Formula; Symmetry; Case; Method; Remark; Result; measured
Fe4Pt3Ga; I4/mmm; (101) surface, slab: large; r2SCAN meta-GGA; -; adsorption energy of O by r2SCAN -0.47 eV; -
orthorhombic dibarium silicide (Ba₂Si); Pnma; -; GGA-PBEsol; -; formation energy -0.37 eV per atom; formation enthalpy -107 kJ/mol (powder, Knudsen effusion vapour pressures)
CaNiAl2; Cmcm; (010) surface, no spin; r2SCAN meta-GGA; -; work function 2.36 eV; -
CoRuCu; P3m1; -; r2SCAN meta-GGA; -; "shear modulus 93 GPa; Young's modulus 243 GPa"; -
orthorhombic ordered Ta₁.₅Nb₀.₅Si(100) surface; Cmmm; -; GGA-PBEsol; -; surface energy 2.85 J/m²; -
Li15CuNi4(PO4)8; P1; gap: HSE06, wavelength: 589, thickness: 500; an independent-particle absorption spectrum (r2SCAN+U, shifted to HSE06's gap); -; "theoretical height of the onset of absorption above the band gap 0.01 eV; refractive index at 589 nm 1.62; birefringence at 589 nm 0.033"; -
orthorhombic ordered LaGe₀.₅Si₁.₅; Imm2; -; r2SCAN meta-GGA; -; bulk modulus 78 GPa; -
cubic Na₄Si₃B₃O₁₂I; P-43n; -; HSE06 hybrid DFT; -; theoretical least direct gap 6.34 eV; -
Mg3HfBe2B26; P1; -; r2SCAN+rVV10; -; theoretical band gap 0.93 eV; -
rhombohedral DyNaO₂; R-3m; -; r2SCAN+rVV10; -; "electrons' distance to the next band at their edge 2.06 eV; holes' least distance to the next band, among the states near their edge 0.00 eV; hole mass in the lightest direction 2.72 mₑ; hole mass in the heaviest direction 3.79 mₑ; distance from the holes' edge to the other spin's 0.00 eV; holes' distance to the next band at their edge 0.00 eV"; -
triclinic ordered Hf₀.₈₇₅Ti₀.₁₂₅O₂; P1; Ni in an interstitial position; r2SCAN, against HSE06's band edges; -; "defect's donor level, below the conduction-band bottom 0.86 eV; defect's deepest level, from the nearer band edge 2.05 eV"; -
orthorhombic Pt₈Sr₂As; Amm2; -; r2SCAN meta-GGA; -; "shear modulus 56 GPa; Young's modulus 150 GPa"; -
tetragonal V₃O₁₀As; P-4m2; -; HSE06 hybrid DFT; -; theoretical band gap 3.03 eV; -
monoclinic BiBa₂SbO₆; C2/m; -; r2SCAN meta-GGA; -; formation energy -2.23 eV per atom; -
Sn3GeO6; R3; -; HSE06 hybrid DFT; -; theoretical band gap 3.43 eV; -
Ag31N16S8O16I; P1; -; r2SCANh; -; net magnetic moment 0.00 μB per atom; -
HfOs2Al2; I4/mmm; -; r2SCAN meta-GGA; -; formation energy -0.73 eV per atom; -
MgTi3O6; R3; -; r2SCAN meta-GGA; -; theoretical band gap 0.00 eV; -
Heusler Cu2TiIn; Fm-3m; (111) surface; r2SCAN meta-GGA; -; surface energy 1.65 J/m²; -
hexagonal WBe₃N₄; P6₃mc; -; r2SCAN meta-GGA; -; "density 6.21 g/cm³; energy above competing phases -11 meV/atom; cohesive energy 5.79 eV/atom"; -
Ba2MnCu2; P3m1; -; r2SCAN+rVV10; -; "density 4.99 g/cm³; cohesive energy 3.17 eV/atom; states at Fermi level 0.837 per eV per atom"; -
Nd5Zn4Cl2; I4/mmm; -; r2SCAN+rVV10; -; "density 6.66 g/cm³; energy above competing phases 63 meV/atom; states at Fermi level 0.72 per eV per atom"; -
monoclinic NbSmSr₂O₆; P2₁/c; -; HSE06 hybrid DFT; 4f levels left out; theoretical band gap 4.80 eV; -
tetragonal ZnLi₂SiSe₄; I-42m; -; r2SCAN+rVV10; -; formation energy -0.95 eV per atom; -